Computed values

According to r2SCAN+U, Ba2NiSbO6 (space group #225) has a site magnetic moment (max.) of 1.52 μB, a saturation magnetization of 0.09 T, an unsigned degree of spin polarisation at EF of 97 % and an energy by which FM order is favored over the best competing order of 45.3 meV per magnetic atom.
According to DFT (r2SCAN), TcO3 (space group #47) has a formation energy per atom of -1.43 eV per atom.
According to r2SCAN+rVV10, KLi2EuTe4 (space group I4mm) has a volume per atom of 28.8 Å3/atom.
According to DFT (r2SCAN), Ra2AuP (space group #166) has a net magnetization of 0.00 μB/atom.
According to DFT (r2SCAN), MgAlPS (space group #26) has a density of 2.20 g/cc and an atomisation energy per atom of 4.08 eV per atom.
According to DFT-PBE, SrSnS3 (space group #62) has a formation energy per atom of -1.09 eV per atom.
At the DFT-PBE level, Nb3B4 (space group #71) shows a bulk modulus of 274 GPa.
According to r2SCAN+rVV10, CsCdSbTe3 (space group #63) has a bulk modulus of 22 GPa.
At the r2SCAN+rVV10 level, Ba2AuN (space group P63/mmc) shows an energy relative to the most stable decomposition products of 32 meV/atom.
At the DFT (r2SCAN) level, KNi2As2 (space group #164) shows a net magnetization of 0.00 μB/atom.
At the hybrid DFT (HSE06) level, RbScO2 (space group P63/mmc) shows a volume per atom of 14.6 Å3/atom. Measurements on RbScO2 (P63/mmc) find a volume of 14.63 Å³/atom (diffraction).
At the r2SCAN+rVV10 level, LuSbO3 (space group #62) shows a volume per atom of 13.9 Å3/atom.
At the DD-RSH-CAM with spin-orbit coupling level, CaHI (space group #129) shows a computed lowest direct band-to-band transition energy minus band gap in DD-RSH-CAM of 0.53 eV.
At the DFT (r2SCAN) level, K2MgSn (space group #63) (NSP calculation) shows a density of 2.35 g/cc and an atomisation energy per atom of 1.92 eV per atom.
According to r2SCAN linear response, K2AgFeF6 (space group #225) (transition: Néel) has a mean-field Néel temperature T_N from linear-response theory of 19 K and a Curie-Weiss temperature from linear response of -57 K.
At the DFT-PBE level, GdNi2Ge2 (space group #139) shows a net magnetization of 0.00 μB/atom.
According to r2SCAN+U+rVV10, BiMnF8 (space group #5) has a net magnetization of 0.00 μB/atom.
According to DFT (r2SCAN), TiNi4Te (space group F-43m) has a volume per atom of 13.0 Å3/atom.
According to DFT (r2SCAN), FePd2Te2 (space group #72) has a volume per atom of 22.0 Å3/atom.
According to DFT-PBE, MgCl2 (space group #164) has a density of 1.99 g/cc, an energy relative to the most stable decomposition products of -1907 meV/atom and an atomisation energy per atom of 3.36 eV per atom. In experiments on MgCl2 (R-3m), the density is 2.33 g/cm³ (given as specific gravity) and the cohesive energy is 1032.4 kJ/mol, or 3.5666 eV per atom (enthalpy of atomisation at 298 K).
According to DFT (r2SCAN), SrRh2Ge (space group #166) has a formation energy per atom of -0.65 eV per atom.
According to DFT (r2SCAN), TiNi6Al (space group Fm-3m) has a volume per atom of 11.2 Å3/atom.
At the r2SCAN0 level, SiO2 (space group #24) shows a volume per atom of 13.2 Å3/atom. Measurements on SiO2 (P3221) find a volume of 12.58 Å³/atom (298 K, diffraction).
At the DFT (r2SCAN) level, Co3CrO4(OH)4 (space group #19) shows a computed bandgap energy of 1.17 eV.